- double perovskite AlCa2O6Ta: PBE lattice constant a 5.402 Å, lattice constant b 5.475 Å, lattice constant c 9.375 Å, cell angle β 125.06 degrees
- La4Ni3O10 (Cmce): BLYP volume 13.0 Å³ per atom; vs measured: volume 12.16 Å³/atom (diffraction)
- chalcopyrite silver gallium sulfide (I-42d, no. 122), at the r²SCAN equilibrium geometry: LC-ωPBE calculated band gap 7.17 eV; vs measured: band gap 2.73 eV (direct)
- defect chalcopyrite CdGa2S4 (I-4): r²SCAN0 formation energy -0.92 eV per atom
- cubic Sc2O3 (Ia-3): r²SCAN+D4 static dielectric constant 15.3; vs measured: static permittivity 14
- wurtzite aluminum nitride (P6_3mc, no. 186): r²SCAN+D3 isotropic shear modulus 133 GPa, isotropic Young's modulus 331 GPa, isotropic Poisson's ratio 0.243, elastic constant C11 413 GPa, elastic constant C12 142 GPa, elastic constant C13 109 GPa; vs measured: shear modulus 130.8 GPa, Young's modulus 310 GPa (ceramic, 99.8% purity), Poisson's ratio 0.24 (ceramic), C11 410.5 GPa (single crystal, ultrasonic pulse-echo), C12 148.5 GPa (single crystal, 300 K), C13 99 GPa (wurtzite, 298 K)
- BaCoF4 (Cmc2_1, no. 36): HSE06 calculated least direct gap 5.16 eV
- cubic perovskite potassium manganese fluoride (Pm-3m, no. 221): r²SCAN0 spin moment of Mn 4.26 μB; vs measured: ordered moment 5 μB (perovskite, for Mn)